{"formula": "CsCl-type CaTe", "xc": "r2SCAN+rVV10", "ΔHf [eV per atom]": -1.58, "lab value": "CaTe (B1, Fm-3m): formation enthalpy -263.6 kJ/mol (298.15 K)"}
{"formula": "GaAl₂Sb₃", "sg": "Cc", "xc": "r2SCAN+rVV10", "cell volume per atom [Å³ per atom]": 28.9}
{"formula": "LiZrSe₂", "sg": "P-3m1", "xc": "r2SCAN, for the best-conducting or the mean polarisation", "photon energy for an interband contribution of 1 to the imaginary permittivity (light polarized along the best-conducting direction or polarization-averaged) [eV]": 0.58, "energy ħω_pl of the lowest plasma resonance (highest-conductivity or mean polarisation) [eV]": 1.59}
{"formula": "sulvanite Cu₃TaTe₄", "xc": "hybrid DFT (HSE06)", "magnetic moment [μ_B/atom]": 0.00}
{"formula": "LaCu₂BS₄", "sg": "P3₁21", "xc": "DFT (r2SCAN)", "volumetric mass density [g/cc]": 4.74, "energy above the convex hull of competing phases [meV/atom]": -20, "atomization energy per atom [eV per atom]": 4.81}
{"formula": "β-AgAlO₂", "xc": "r2SCAN+rVV10", "cell volume per atom [Å³ per atom]": 12.6, "lab value": "volume 12.73 Å³/atom (diffraction)"}
{"formula": "Nb2VO6", "sg": "P42/mnm", "xc": "r2SCAN+U+rVV10", "computed Eg^dir [eV]": 0.34}
{"formula": "Rh₆VO₄(PO₄)₅", "sg": "Amm2", "xc": "DFT (r2SCAN)", "r2SCAN electronic dielectric constant": 5.27}
{"formula": "CuAsTeSe", "sg": "Pnma", "case": "temperature: 600, bands: hse06, carriers: electrons, doping: 19", "xc": "AMSET without the carriers' screening of phonons (r2SCAN's bands fitted to HSE06's, with spin-orbit coupling)", "Fröhlich scattering fraction for electrons in the impurity-free crystal at 600 K [%]": 76, "electron POP scattering rate at 600 K (undoped crystal) [per ps]": 33.8, "thermoelectric power from AMSET for 10¹⁹ electrons/cm³ at 600 K [μV/K]": -319}
{"formula": "MgGa3ZrN5", "sg": "R3m", "xc": "DFT (r2SCAN)", "r2SCAN electronic dielectric constant": 6.16}
{"formula": "Li₄CoGa₂", "sg": "R-3m", "xc": "DFT (r2SCAN)", "ΔHf [eV per atom]": -0.16}
{"formula": "CaNd₆Sc₇Te₁₄", "sg": "R-3", "case": "wavelength: 633, thickness: 10", "xc": "DFT (r2SCAN)", "a* minus b* in the CIE L*a*b* colour space": 34}
{"formula": "Li₅BaYCdBi₂Sb₂", "sg": "P3m1", "xc": "r2SCANh", "computed band gap Eg [eV]": 0.84}
{"formula": "Ga₃N₂O₂F₁₁", "sg": "C2/c", "case": "element: N", "xc": "the Bethe-Salpeter equation for an X-ray absorption spectrum (on r2SCAN's bands)", "BSE absorption cross-section at the first N K-edge peak [Mb]": 17.54}
{"formula": "Nb₃As₂Te₂", "sg": "R-3m", "xc": "optB86b-vdW", "magnetic moment [μ_B/atom]": 0.00}
{"formula": "GaSiPSe", "sg": "R3m", "xc": "hybrid DFT (HSE06)", "computed band gap Eg [eV]": 1.21}
{"formula": "Mg₄GeP₄", "sg": "P-43m", "xc": "DFT (r2SCAN)", "B0 [GPa]": 58}
{"formula": "Y3AlPo6", "sg": "Cmc21", "xc": "HSEsol", "computed Eg^dir [eV]": 1.29, "volumetric mass density [g/cc]": 7.56, "energy above the convex hull of competing phases [meV/atom]": 57}
{"formula": "HfTe2O6", "sg": "C2/m", "xc": "DFT (r2SCAN)", "cell volume per atom [Å³ per atom]": 15.5}
{"formula": "Ba3GaN3HF", "sg": "P-1", "xc": "DFT (r2SCAN)", "cell volume per atom [Å³ per atom]": 18.3}
{"formula": "Ga₄Al₂P₄S₃", "sg": "Pmn2₁", "xc": "r2SCANh", "ε∞": 6.60, "frequency of the lowest Γ-point optical mode [cm^-1]": 32, "highest zone-centre phonon wavenumber with the longitudinal-optical (LO) correction [cm^-1]": 568}
{"formula": "Sr4As2O", "sg": "I4/mmm", "xc": "r2SCAN+rVV10", "modulus of elasticity in shear [GPa]": 37, "elastic modulus [GPa]": 90}
{"formula": "Sc2CoIn", "sg": "P4/mmm", "xc": "DFT (r2SCAN)", "modulus of elasticity in shear [GPa]": 53, "elastic modulus [GPa]": 131}
{"formula": "NbIn₇S₂", "sg": "P-3m1", "xc": "DFT (r2SCAN)", "cell volume per atom [Å³ per atom]": 24.4}